Computed values

Task: estimate the r²SCAN+rVV10 result for FeCo4Al [P3m1].
Answer: largest local moment 2.98 μ_B, magnetic polarization J 1.66 T, unsigned degree of spin polarisation at E$_{F}$ 57 % and energetic preference for ferromagnetism over the lowest-lying alternative ordering 98 meV per magnetic atom

Task: estimate the r²SCANh result for CrMg$_{15}$S$_{16}$ [I4/mmm] (remark: the magnetic order is undecided).
Answer: largest local moment 3.51 μ_B, magnetic polarization J 0.08 T and energetic preference for ferromagnetism over the lowest-lying alternative ordering -1 meV per magnetic atom

Q: What does r²SCAN+U give for Fe$_{32}$O$_{35}$ [P1]?
A: The largest local moment is 3.90 μ_B, the magnetic polarization J is 0.00 T and the energetic preference for ferromagnetism over the lowest-lying alternative ordering is -61 meV per magnetic atom.

Q: What does r2SCAN give for NiCo$_{4}$ [I4/m]?
A: The largest local moment is 1.97 μ_B, the magnetic polarization J is 1.76 T, the unsigned degree of spin polarisation at E$_{F}$ is 71 % and the energetic preference for ferromagnetism over the lowest-lying alternative ordering is 137 meV per magnetic atom.
When Ni0.2Co0.8 (alloy, hcp, P63/mmc) is measured, the saturation magnetisation is 1.635 T.

Task: estimate the r2SCAN result for CoRe$_{5}$ [Cmmm].
Answer: largest local moment 0.62 μ_B, magnetic polarization J 0.00 T, unsigned degree of spin polarisation at E$_{F}$ 0.00 % and energetic preference for ferromagnetism over the lowest-lying alternative ordering -11 meV per magnetic atom

Q: What does r2SCAN give for Heusler Co2MnGa [Fm-3m]?
A: The largest local moment is 2.95 μ_B, the magnetic polarization J is 1.12 T, the unsigned degree of spin polarisation at E$_{F}$ is 20 % and the energetic preference for ferromagnetism over the lowest-lying alternative ordering is 25 meV per magnetic atom.
Experiment gives it an ordered moment of 3 μB (L21, for Mn) and a saturation moment per atom of 1.018 μB (single crystal, 5 K, SQUID magnetometry).

Q: What does r2SCAN give for Zr7IrO16 [P1] (remark: the magnetic order is undecided)?
A: The largest local moment is 0.48 μ_B, the magnetic polarization J is 0.04 T and the energetic preference for ferromagnetism over the lowest-lying alternative ordering is 0.0 meV per magnetic atom.

Q: What does r2SCAN give for NiCo$_{4}$La [P$\bar{6}$m2]?
A: The largest local moment is 1.82 μ_B, the magnetic polarization J is 0.88 T, the unsigned degree of spin polarisation at E$_{F}$ is 61 % and the energetic preference for ferromagnetism over the lowest-lying alternative ordering is 37 meV per magnetic atom.

Task: estimate the r2SCAN result for Ti$_{2}$Zr$_{3}$Si$_{3}$ [P6$_{3}$/mcm].
Answer: largest local moment 0.27 μ_B, magnetic polarization J 0.00 T, unsigned degree of spin polarisation at E$_{F}$ 0.00 % and energetic preference for ferromagnetism over the lowest-lying alternative ordering -5 meV per magnetic atom

Q: What does r2SCAN give for GaNi$_{2}$Gd [Pnma] (remark: the magnetic order is undecided)?
A: The largest local moment is 7.06 μ_B, the magnetic polarization J is 1.30 T, the unsigned degree of spin polarisation at E$_{F}$ is 6 % and the energetic preference for ferromagnetism over the lowest-lying alternative ordering is 3 meV per magnetic atom.

Task: estimate the r²SCAN+rVV10 result for manganese carbodiimide [R$\bar{3}$m].
Answer: largest local moment 4.16 μ_B, magnetic polarization J 0.00 T and energetic preference for ferromagnetism over the lowest-lying alternative ordering -70 meV per magnetic atom

Q: What does r²SCAN+rVV10 give for Co$_{3}$Mn$_{5}$ [Im$\bar{3}$m]?
A: The largest local moment is 3.24 μ_B, the magnetic polarization J is 1.69 T, the unsigned degree of spin polarisation at E$_{F}$ is 38 % and the energetic preference for ferromagnetism over the lowest-lying alternative ordering is -186 meV per magnetic atom.

Task: estimate the r2SCAN result for SnFe$_{3}$Ge [R$\bar{3}$m].
Answer: largest local moment 2.57 μ_B, magnetic polarization J 1.09 T, unsigned degree of spin polarisation at E$_{F}$ 17 % and energetic preference for ferromagnetism over the lowest-lying alternative ordering 6 meV per magnetic atom

Q: What does r2SCAN give for NiZrGe$_{2}$ [P4/nmm] (remark: the magnetic order is undecided)?
A: The largest local moment is 0.51 μ_B, the magnetic polarization J is 0.11 T, the unsigned degree of spin polarisation at E$_{F}$ is 10 % and the energetic preference for ferromagnetism over the lowest-lying alternative ordering is 0.0 meV per magnetic atom.

Q: What does r2SCAN give for NaZn2F6 [P-31m] (remark: the magnetic order is undecided)?
A: The largest local moment is 0.17 μ_B and the magnetic polarization J is 0.10 T.

Task: estimate the r²SCAN+U result for CoYb$_{2}$BaO$_{5}$ [Pnma] (remark: the magnetic order is undecided).
Answer: largest local moment 2.46 μ_B and magnetic polarization J 0.29 T

Task: estimate the r²SCAN+rVV10 result for HfSc$_{5}$C$_{4}$ [C2/m].
Answer: largest local moment 0.09 μ_B, magnetic polarization J 0.08 T and unsigned degree of spin polarisation at E$_{F}$ 34 %

Q: What does r2SCAN give for chromium niobate [Pbcn]?
A: The largest local moment is 2.33 μ_B, the magnetic polarization J is 0.00 T and the energetic preference for ferromagnetism over the lowest-lying alternative ordering is -42 meV per magnetic atom.

Task: estimate the r2SCAN result for AlCr$_{2}$B$_{2}$ [Cmmm].
Answer: largest local moment 0.76 μ_B, magnetic polarization J 0.00 T, unsigned degree of spin polarisation at E$_{F}$ 0.00 % and energetic preference for ferromagnetism over the lowest-lying alternative ordering -5 meV per magnetic atom

Task: estimate the r²SCANh result for Ga$_{15}$RhGe$_{4}$Sb$_{8}$Te$_{4}$ [Cm].
Answer: largest local moment 0.34 μ_B and magnetic polarization J 0.01 T

Task: estimate the r2SCAN result for Pd$_{15}$MnMg$_{4}$ [P4/mmm] (remark: the magnetic order is undecided).
Answer: largest local moment 4.17 μ_B, magnetic polarization J 0.00 T, unsigned degree of spin polarisation at E$_{F}$ 0.00 % and energetic preference for ferromagnetism over the lowest-lying alternative ordering -2 meV per magnetic atom

Q: What does r2SCAN give for SrRu3O9 [P6/mmm]?
A: The largest local moment is 1.01 μ_B, the magnetic polarization J is 0.00 T, the unsigned degree of spin polarisation at E$_{F}$ is 0.00 % and the energetic preference for ferromagnetism over the lowest-lying alternative ordering is -61 meV per magnetic atom.

Q: What does r2SCAN give for Ir$_{2}$BaO$_{6}$ [P$\bar{3}$1m]?
A: The largest local moment is 0.40 μ_B, the magnetic polarization J is 0.00 T, the unsigned degree of spin polarisation at E$_{F}$ is 0.00 % and the energetic preference for ferromagnetism over the lowest-lying alternative ordering is -13 meV per magnetic atom.

Task: estimate the r²SCAN+rVV10 result for TiIn$_{20}$Au$_{3}$Se$_{32}$ [Fmm2] (remark: the magnetic order is undecided).
Answer: largest local moment 1.32 μ_B, magnetic polarization J 0.00 T, unsigned degree of spin polarisation at E$_{F}$ 0.00 % and energetic preference for ferromagnetism over the lowest-lying alternative ordering -2 meV per magnetic atom

Q: What does HSE06 give for Na2ZnRhO4 [P2/c] (remark: the magnetic order is undecided)?
A: The largest local moment is 0.59 μ_B, the magnetic polarization J is 0.00 T and the energetic preference for ferromagnetism over the lowest-lying alternative ordering is -1 meV per magnetic atom.

Q: What does r²SCAN+U give for NbNiLiO$_{4}$ [P4$_{3}$22] (remark: the magnetic order is undecided)?
A: The largest local moment is 1.70 μ_B, the magnetic polarization J is 0.31 T and the energetic preference for ferromagnetism over the lowest-lying alternative ordering is 0.0 meV per magnetic atom.

Task: estimate the r²SCAN+U result for VScO$_{3}$ [Ibca] (remark: the magnetic order is undecided).
Answer: largest local moment 1.56 μ_B, magnetic polarization J 0.42 T and energetic preference for ferromagnetism over the lowest-lying alternative ordering 0.0 meV per magnetic atom

Q: What does r2SCAN give for Ru$_{2}$MgO$_{6}$ [P$\bar{3}$1m]?
A: The largest local moment is 1.46 μ_B, the magnetic polarization J is 0.00 T and the energetic preference for ferromagnetism over the lowest-lying alternative ordering is -60 meV per magnetic atom.

Task: estimate the r2SCAN result for CrSe2 [P-3m1].
Answer: largest local moment 2.67 μ_B, magnetic polarization J 0.43 T, unsigned degree of spin polarisation at E$_{F}$ 52 % and energetic preference for ferromagnetism over the lowest-lying alternative ordering 9 meV per magnetic atom

Q: What does r2SCAN give for Ru$_{16}$SnBi$_{7}$O$_{48}$ [Cm] (remark: the magnetic order is undecided)?
A: The largest local moment is 1.33 μ_B, the magnetic polarization J is 0.12 T and the energetic preference for ferromagnetism over the lowest-lying alternative ordering is -44 meV per magnetic atom.

Q: What does r²SCAN+rVV10 give for MnBaAsF [P4/nmm]?
A: The largest local moment is 3.99 μ_B, the magnetic polarization J is 0.00 T and the energetic preference for ferromagnetism over the lowest-lying alternative ordering is -436 meV per magnetic atom.
As measured, it has an ordered moment of 3.65 μB (tetragonal ZrCuSiAs-type, for Mn, 4 K, neutron powder diffraction).

Q: What does r²SCAN+U+rVV10 give for spinel CdFe2O4 [Fd-3m]?
A: The largest local moment is 4.01 μ_B, the magnetic polarization J is 0.00 T and the energetic preference for ferromagnetism over the lowest-lying alternative ordering is -20 meV per magnetic atom.